{"formula": "LaIr2Si2", "sg": "I4/mmm", "xc": "DFT (PBEsol)", "volume [Å^3/atom]": 17.2, "lab value": "volume 17.18 Å³/atom (diffraction)"}
{"formula": "As2 Ba1 Mo2", "sg": "#139", "xc": "DFT (r2SCAN)", "formation enthalpy [eV atom⁻¹]": -0.62}
{"formula": "Eu(OH)Cl·2H2O", "sg": "#4", "xc": "r2SCAN+rVV10", "density [g/cm^3]": 3.47, "formation energy with respect to competing phases [meV atom⁻¹]": 53, "E_coh [eV atom⁻¹]": 3.92}
{"formula": "Al3 Co8 Mn5", "sg": "#221", "xc": "DFT (r2SCAN)", "net magnetic moment μ [μB/atom]": 1.25}